First-principles data

Crystal; Space group; Case; Functional; Remark; Result; measured
IrSbTe; P213; -; r2SCAN meta-GGA; without LO-TO splitting; highest zone-center phonon 207 cm⁻¹; -
Al4NP2As; R3m; -; HSE06 hybrid DFT; -; formation energy -0.60 eV per atom; -
Nb2PtNi; P4/mmm; -; HSE06 hybrid DFT; -; lowest optical phonon at the zone centre (negative if imaginary) 117.4 cm⁻¹; -
InSnSb; P63mc; -; DFT (PBEsol); -; bulk modulus 40 GPa; -
Ba3Sc4O9; R-3m; -; DFT-LDA; doubtful; electron effective mass 1.64 electron masses; -
AuCu3; R-3m; -; r2SCAN+D4; -; density of states within about 0.4 eV of the Fermi level 0.257 states/eV per atom; -
Ba2SrSb2; P-3m1; -; DFT (PBEsol); -; "lowest optical phonon at the zone centre (negative if imaginary) 59.01 cm⁻¹; mean lattice thermal conductivity at 300 K 1.046 W/(m K); lattice thermal conductivity across the c axis at 300 K 0.985 W/(m K); lattice thermal conductivity along the c axis at 300 K 1.167 W/(m K); mean lattice thermal conductivity at 300 K with a single isotope of each element 1.047 W/(m K)"; -
AuCu2PS4; I-42m; -; r2SCAN meta-GGA; -; calculated smallest direct gap 1.131 eV; -
Lu2SbTe; R3m; -; r2SCAN meta-GGA; -; formation energy -1.24 eV per atom; -
ZnTlAlSeTe3; P1; -; HSE12; without LO-TO splitting; highest zone-center phonon 340 cm⁻¹; -
KVBr4Cl2; I-4m2; -; r2SCAN meta-GGA; -; formation energy -1.28 eV per atom; -
SnSc4Te7; P-3m1; -; r2SCAN+rVV10; without LO-TO splitting; highest zone-center phonon 248 cm⁻¹; -
Pd3Zn; Pm-3m; -1.5% biaxial strain in the (001) plane; PET-OMAD-S (machine-learned potential); -; lowest optical phonon at the zone centre (negative if imaginary) 131.0 cm⁻¹; -
B2AsSb; R3m; +2.4% biaxial strain in the (0001) plane; PBEsol on HSE06 bands+SOC; doubtful; "hole mobility at 300 K (mean over directions) 2721 cm²/(V s); hole mobility at 300 K (normal to the strained plane) 1261 cm²/(V s)"; -
VIr; I41/amd; -; r2SCAN meta-GGA; -; "resistivity from phonons at 300 K (in the basal plane) 31.50 μΩ cm; resistivity from phonons at 300 K (along c) 32.56 μΩ cm; electron-phonon coupling constant λ 0.623; electrons' mean free path at 300 K 3.346 nm"; -
Cu2CrS4; P-42m; -; r2SCAN+rVV10; -; electron effective mass 2.17 electron masses; -
Na2LiTaS4; P-42m; -; TPSSh; -; calculated band gap 4.03 eV; -
MoSi; P213; -; DFT (PBEsol); -; volume 14.1 Å³ per atom; -
W2IrRu; Cmmm; -; r2SCAN meta-GGA; -; "density 18.44 g/cm³; mean distance to the nearest neighbour 2.755 Å; lattice constant a 5.550 Å; lattice constant b 7.737 Å; lattice constant c 2.772 Å; mean distance from the Ru site to its 12 nearest neighbours 2.761 Å"; -
Cs2LiRhCl6; P-3m1; -; HSE06 hybrid DFT; doubtful; electron effective mass 1.84 electron masses; -
Ta2NbRu; Fm-3m; -; DFT (PBEsol); -; "elastic constant C44 85.22 GPa; Poisson's ratio (Hill average) 0.316; longitudinal speed of sound in a polycrystal 5.132 km/s; transverse speed of sound in a polycrystal 2.660 km/s; elastic Debye temperature 349.9 K"; -
MgNbCu4; F-43m; -; HSE06 hybrid DFT; -; lowest optical phonon at the zone centre (negative if imaginary) 87.01 cm⁻¹; -
Na4BaP2; R-3m; -; DFT (PBEsol); -; elastic Debye temperature 296.8 K; -
Au4ZrS4; I-42m; -; HSE06 hybrid DFT; -; calculated band gap 0.73 eV; -
Li3ClI2; Imm2; -; r2SCAN meta-GGA; -; electron effective mass 0.41 electron masses; -
Al2In2NP2As; Pm; -; GFN1-xTB (tight binding); -; volume 21.2 Å³ per atom; -
RhAuCu4; F-43m; -; HISS; -; "density of states within about 0.2 eV of the Fermi level 0.256 states/eV per atom; shear modulus (Hill average) 59.51 GPa; Young's modulus (Hill average) 158.4 GPa; elastic constant C11 217.9 GPa; elastic constant C12 124.9 GPa; elastic constant C44 70.18 GPa"; -
Fe5Al4Si; P4/mmm; +1.5% (110) biaxial strain; DFT (PBEsol); -; strain normal to the (110) plane -0.881 %; -
MgZnS2; I-42d; -; DFT (PBEsol); -; "lowest optical phonon at the zone centre (negative if imaginary) 97.03 cm⁻¹; mean lattice thermal conductivity at 300 K 13.11 W/(m K); lattice thermal conductivity across the c axis at 300 K 13.04 W/(m K); lattice thermal conductivity along the c axis at 300 K 13.27 W/(m K); mean lattice thermal conductivity at 300 K with a single isotope of each element 13.50 W/(m K)"; -
Mg2In; Immm; -; optPBE-vdW; -; volume 23.3 Å³ per atom; -
BiNbO4; Cmc21; -; DFT (PBEsol); -; volume 13.7 Å³ per atom; BiNbO4 (P-1): volume = 13.55 Å³/atom (diffraction)
RuPSe; P21/c; -; r2SCAN meta-GGA; -; formation energy -0.54 eV per atom; -